{"formula": "Zn4As2IBr", "sg": "No. 82", "case": "biaxially strained by +1.6% in the (100) plane", "xc": "r2SCAN meta-GGA", "cell parameter along the c axis [Å]": 12.09, "crystal density [g/cm^3]": 4.852, "avg. NN distance r_NN [Å]": 2.485, "minimum first-shell distance around I [Å]": 2.852, "longest I–neighbour distance in the first coordination sphere [Å]": 2.865, "out-of-plane strain normal to (100) [%]": -2.005}
{"formula": "delafossite YCuO2", "sg": "No. 166", "case": "uniaxial [11-20] strain of -1%", "xc": "r2SCAN meta-GGA", "cell parameter along the c axis [Å]": 17.04, "crystal density [g/cm^3]": 5.027, "avg. NN distance r_NN [Å]": 1.926, "minimum first-shell distance around Y [Å]": 2.276, "longest Y–neighbour distance in the first coordination sphere [Å]": 2.285, "mean transverse strain ε_trans [%]": 0.243, "measured": "unstrained YCuO2 (delafossite, R-3m): a = 3.533, c = 17.136 Å"}
{"formula": "GaAlN2", "sg": "P4/mmm", "case": "+1.5% uniaxial strain along [100]", "xc": "r2SCAN meta-GGA", "cell parameter along the c axis [Å]": 4.109, "crystal density [g/cm^3]": 5.796, "avg. NN distance r_NN [Å]": 2.054, "minimum first-shell distance around Ga [Å]": 2.054, "longest Ga–neighbour distance in the first coordination sphere [Å]": 2.085, "mean transverse strain ε_trans [%]": -0.270}
{"formula": "ZrPtGa", "sg": "No. 194", "case": "uniaxial [11-20] strain of +1.5%", "xc": "r2SCAN meta-GGA", "cell parameter along the c axis [Å]": 5.964, "crystal density [g/cm^3]": 11.42, "avg. NN distance r_NN [Å]": 2.696, "minimum first-shell distance around Pt [Å]": 2.566, "longest Pt–neighbour distance in the first coordination sphere [Å]": 2.594, "mean transverse strain ε_trans [%]": -0.513}
{"formula": "ScAlN2", "sg": "No. 26", "xc": "DFT (PBEsol)", "remark": "doubtful", "cell parameter along the c axis [Å]": 4.458}
{"formula": "RbMoSeO6", "sg": "No. 149", "case": "uniaxial [11-20] strain of +1%", "xc": "r2SCAN meta-GGA", "cell parameter along the c axis [Å]": 6.233, "crystal density [g/cm^3]": 4.145, "avg. NN distance r_NN [Å]": 1.984, "minimum first-shell distance around Se [Å]": 1.841, "longest Se–neighbour distance in the first coordination sphere [Å]": 1.895, "mean transverse strain ε_trans [%]": -0.347}
{"formula": "HgZn3STe3", "sg": "No. 156", "case": "biaxially strained by +2.4% in the (10-10) plane", "xc": "r2SCAN meta-GGA", "cell parameter along the c axis [Å]": 14.46, "crystal density [g/cm^3]": 5.889, "avg. NN distance r_NN [Å]": 2.573, "minimum first-shell distance around S [Å]": 2.356, "longest S–neighbour distance in the first coordination sphere [Å]": 2.592, "out-of-plane strain normal to (10-10) [%]": -2.086}
{"formula": "α-tellurium dioxide", "sg": "No. 92", "case": "uniaxial [100] strain of +1.2%", "xc": "r2SCAN meta-GGA", "cell parameter along the c axis [Å]": 7.701, "crystal density [g/cm^3]": 5.860, "avg. NN distance r_NN [Å]": 1.884, "minimum first-shell distance around O [Å]": 1.884, "longest O–neighbour distance in the first coordination sphere [Å]": 2.127, "mean transverse strain ε_trans [%]": -0.570, "measured": "unstrained TeO2 (paratellurite, tetragonal, P41212): a = 4.81, c = 7.613 Å; unstrained TeO2 (α (paratellurite), P41212): density = 6 g/cm³ (single crystal)"}
{"formula": "SrCoF6", "sg": "No. 166", "case": "uniaxial [1-100] strain of +1.5%", "xc": "r2SCAN meta-GGA", "cell parameter along the c axis [Å]": 6.854, "crystal density [g/cm^3]": 4.271, "avg. NN distance r_NN [Å]": 1.944, "minimum first-shell distance around F [Å]": 1.845, "longest F–neighbour distance in the first coordination sphere [Å]": 1.847, "mean transverse strain ε_trans [%]": -0.491}
{"formula": "LaLuCu2O2Se2", "sg": "No. 99", "case": "uniaxial [100] strain of -0.8%", "xc": "r2SCAN meta-GGA", "cell parameter along the c axis [Å]": 8.806, "crystal density [g/cm^3]": 7.746, "avg. NN distance r_NN [Å]": 2.366, "minimum first-shell distance around Se [Å]": 2.482, "longest Se–neighbour distance in the first coordination sphere [Å]": 2.515, "mean transverse strain ε_trans [%]": 0.237}
{"formula": "Ga4CO4", "sg": "No. 82", "case": "uniaxial [110] strain of +1.5%", "xc": "r2SCAN meta-GGA", "cell parameter along the c axis [Å]": 4.607, "crystal density [g/cm^3]": 5.043, "avg. NN distance r_NN [Å]": 1.885, "minimum first-shell distance around O [Å]": 1.877, "longest O–neighbour distance in the first coordination sphere [Å]": 1.922, "mean transverse strain ε_trans [%]": -0.449}
{"formula": "CsOsF6 (cesium hexafluoroosmate(V))", "sg": "No. 148", "case": "uniaxial [1-100] strain of -1.5%", "xc": "HSE06 hybrid DFT", "cell parameter along the c axis [Å]": 8.285, "crystal density [g/cm^3]": 4.660, "avg. NN distance r_NN [Å]": 2.038, "longest Cs–neighbour distance in the first coordination sphere [Å]": 3.403, "mean transverse strain ε_trans [%]": 0.215, "measured": "unstrained CsOsF6 (R-3): c = 8.12 Å (powder XRD)"}